{"formula": "Ag₂MgS₂Se₂Si", "sg": "Pc, No. 7", "xc": "AM05", "remark": "doubtful", "reciprocal of the direction-averaged inverse hole effective mass [m_0]": 0.980}
{"formula": "KSTl", "sg": "P3m1, No. 156", "xc": "r2SCAN meta-GGA", "lowest zone-center optical phonon frequency (negative if imaginary) [cm-1]": 84.56, "mean clamped-ion dielectric constant": 5.082, "directionally averaged long-wavelength refractive index": 2.254, "birefringence (n_e − n_o)": -0.260}
{"formula": "MoPdTi", "sg": "P4/nmm, No. 129", "xc": "DFT (PBEsol)", "remark": "without LO-TO splitting", "highest phonon wavenumber at q = 0 (without LO–TO splitting) [cm-1]": 287}
{"formula": "Ge₂NbTaZr₂", "sg": "P4̄m2, No. 115", "xc": "optB86b-vdW", "density of states within about 0.2 eV of the Fermi energy [states/eV per atom]": 0.412}
{"formula": "CdFI₂Tl", "sg": "P2₁/m, No. 11", "xc": "r2SCAN+rVV10", "remark": "doubtful: it relaxed to a cell whose proportions differ from the given one's by over 8%", "incompressibility [GPa]": 11}
{"formula": "AgRu₂W", "sg": "Ama2, No. 40", "xc": "MACE-MPA-0 (machine-learned potential)", "incompressibility [GPa]": 252}
{"formula": "AlAs₇In₆", "sg": "R3m, No. 160", "case": "on the lattice of In6AlP7", "xc": "HSE06 hybrid DFT", "computed electronic band gap [eV]": 1.2}
{"formula": "InAl3Sb2P2", "sg": "P3m1", "case": "+0.5% uniaxial strain along [1-100]", "xc": "HSE06 hybrid DFT", "volume per atom [Å³ per atom]": 26}
{"formula": "AgF₈La₂", "sg": "C2/m, No. 12", "xc": "HSE06 hybrid DFT", "volume per atom [Å³ per atom]": 17}
{"formula": "AsBr₆Li₂Rb", "sg": "R3̄, No. 148", "xc": "DFT (PBEsol)", "lowest zone-center optical phonon frequency (negative if imaginary) [cm-1]": 41.11, "mean clamped-ion dielectric constant": 3.589, "directionally averaged long-wavelength refractive index": 1.894, "birefringence (n_e − n_o)": -0.282}
{"formula": "FSeZn", "sg": "C2, No. 5", "case": "+2.4% biaxial strain in the (001) plane", "xc": "optB86b-vdW", "computed electronic band gap [eV]": 1.6}
{"formula": "Zn3NCl2I", "sg": "Pm", "xc": "DFT (PBEsol)", "effective mass of electrons [m_0]": 0.25}
{"formula": "Ge3Si7", "sg": "Imm2", "xc": "HSE06 hybrid DFT", "unit-cell parameter a [angstrom]": 3.893, "lattice constant b [angstrom]": 3.895, "c-axis lattice parameter [angstrom]": 27.54, "volumetric mass density [g/cm³]": 3.297, "nearest-neighbor distance averaged over all atoms [angstrom]": 2.377, "shortest Ge–neighbor distance in the first coordination shell [angstrom]": 2.392}
{"formula": "Mo₂PtTi₃", "sg": "P4/mmm, No. 123", "xc": "rev-vdW-DF2", "density of states within about 0.2 eV of the Fermi energy [states/eV per atom]": 1.011}
{"formula": "K2CaZnSTe2", "sg": "Cm", "xc": "TM", "effective mass of electrons [m_0]": 0.27}
{"formula": "ScPdCoGa", "sg": "F-43m", "xc": "WC", "remark": "not the ground state", "volume per atom [Å³ per atom]": 14}
{"formula": "Ga₂Na₅", "sg": "R3̄m, No. 166", "xc": "HSE06 hybrid DFT", "volume per atom [Å³ per atom]": 26}
{"formula": "Fe₂MgO₃", "sg": "Immm, No. 71", "xc": "r2SCAN+rVV10", "maximum local spin moment [μB]": 3.590}
{"formula": "GeSc", "sg": "Cmcm, No. 63", "case": "+4.5% shear strain between [001] and [100]", "xc": "r2SCAN meta-GGA", "computed electronic band gap [eV]": 0.0}
{"formula": "LuAl3O6", "sg": "R3", "xc": "r2SCAN meta-GGA", "static dielectric constant": 12}
{"formula": "Te₂W", "sg": "R3m, No. 160", "case": "+3% biaxial strain in the (0001) plane", "xc": "HSE06 hybrid DFT", "computed E_g^dir [eV]": 1.119}
{"formula": "TiCu2Sn", "sg": "I4/mmm", "xc": "DFT (PBEsol)", "second-order elastic constant C13 [GPa]": 122.5, "second-order elastic constant C33 [GPa]": 117.8, "second-order elastic constant C44 [GPa]": 29.59, "direction-averaged ω_p [eV]": 4.461, "in-plane Drude plasma frequency [eV]": 4.452, "intraband plasma energy for polarisation parallel to the c axis [eV]": 4.479}
{"formula": "Cu2SnS3", "sg": "Imm2", "experiment": "Cu2SnS3 (cubic, F-43m): density 4.69 g/cm³ (X-ray density)", "xc": "r2SCAN meta-GGA", "unit-cell parameter a [angstrom]": 3.877, "lattice constant b [angstrom]": 11.49, "c-axis lattice parameter [angstrom]": 5.384, "volumetric mass density [g/cm³]": 4.737, "nearest-neighbor distance averaged over all atoms [angstrom]": 2.318, "shortest S–neighbor distance in the first coordination shell [angstrom]": 2.291}
{"formula": "CoSi₂Zr₂", "sg": "C2/m, No. 12", "xc": "DFT (PBEsol)", "density of states within about 0.2 eV of the Fermi energy [states/eV per atom]": 0.706}
{"formula": "Br₆KPb₂Tl", "sg": "R3, No. 146", "xc": "DFT-LDA", "E_form [eV per atom]": -1.3}
{"formula": "Ga₂O₈SbTa", "sg": "Cmmm, No. 65", "xc": "HSE06 hybrid DFT", "computed electronic band gap [eV]": 3.5}
{"formula": "HgBeZn2S2Se2", "sg": "P2", "case": "+3% shear strain between [001] and [010]", "xc": "HSE06 hybrid DFT", "remark": "without LO-TO splitting", "highest phonon wavenumber at q = 0 (without LO–TO splitting) [cm-1]": 474}
{"formula": "Ba2In2O5", "sg": "C2/m", "experiment": "Ba2In2O5 (Ima2): optical gap 2.94 eV (at an unstated temperature, by diffuse reflectance spectroscopy, on a polycrystal)", "xc": "HSE06 hybrid DFT", "computed electronic band gap [eV]": 3.2}
{"formula": "AgZnPO4", "sg": "I-4", "case": "+1.6% biaxial strain in the (001) plane", "experiment": "unstrained AgZnPO4 (P21/c): volume 14.08 Å³/atom (296 K, diffraction)", "xc": "MS0", "volume per atom [Å³ per atom]": 14}
{"formula": "V2NbSi2", "sg": "P4/mbm", "xc": "r2SCAN+SOC", "E_form [eV per atom]": -0.5}
{"formula": "ZnHgTe2", "sg": "P3m1", "case": "+3% biaxial strain in the (11-20) plane, other dimensions held", "xc": "DFT (PBEsol)", "remark": "without LO-TO splitting", "highest phonon wavenumber at q = 0 (without LO–TO splitting) [cm-1]": 164}
{"formula": "Cu3Au-type Cu₃Pd", "xc": "DFT (PBEsol)", "lowest zone-center optical phonon frequency (negative if imaginary) [cm-1]": 152.2}